ZnO (zinc monoxide) in P63mc, #186 by MACE-MPA-0 (machine-learned potential) → V/N 12.4 Å3/atom
SnHg2F6 in P-62m by SevenNet-0 (machine-learned potential) → V/N 17.0 Å3/atom
WSeBr2I2 in P1, #1 by rev-vdW-DF2 → V/N 33.0 Å3/atom
NaUO4 in R-3m, #166, under biaxial strain of +3.6% in the (0001) plane by DFT (r2SCAN) → V/N 13.8 Å3/atom [lab value: unstrained NaUO4 (R-3m): volume = 13.28 Å³/atom (diffraction)]
MgPb4S3Se2 in R3m, #160 by SCAN+rVV10 → V/N 32.0 Å3/atom
La5Ag4Sn in P4/mmm, #123 by PET-OMat-S (machine-learned potential) → V/N 28.7 Å3/atom
TiNi4Au in F-43m, #216, at a pressure of 2.5 GPa by EAM (force field) → V/N 12.8 Å3/atom
Sr4O2TeSe in Amm2 by SG4 → V/N 26.3 Å3/atom
tetragonal perovskite potassium metaniobate by SevenNet-l3i5 (machine-learned potential) → V/N 13.7 Å3/atom [lab value: volume = 12.98 Å³/atom (diffraction)]
C6H6S6 in P21/c, #14 by r2SCAN+D3(BJ) → V/N 13.3 Å3/atom [lab value: volume = 14.51 Å³/atom (293 K, diffraction)]
LaNiSb in P63/mmc, +3.6% biaxial strain in the (10-10) plane by PET-OMat-S (machine-learned potential) → V/N 24.7 Å3/atom
CoPt5 in P4/mmm by DFT-PBEsol → V/N 14.3 Å3/atom